DFT results

| compound | symmetry | case | experiment | theory | result |
|---|---|---|---|---|---|
| lanthanum yttrium sulfide | P3m1, trigonal | +1.2% [0001] uniaxial strain | unstrained LaYS3 (P21/m): band gap 2.0 eV (at an unstated temperature) | GW (G₀W₀@PBE) | calculated Eg 3.29 eV |
| silver fluoride | Fm3̄m, cubic | constrained to the NaF lattice | - | DFT (PBEsol) | mean carrier speed at the Fermi energy 2.359 10⁵ m/s |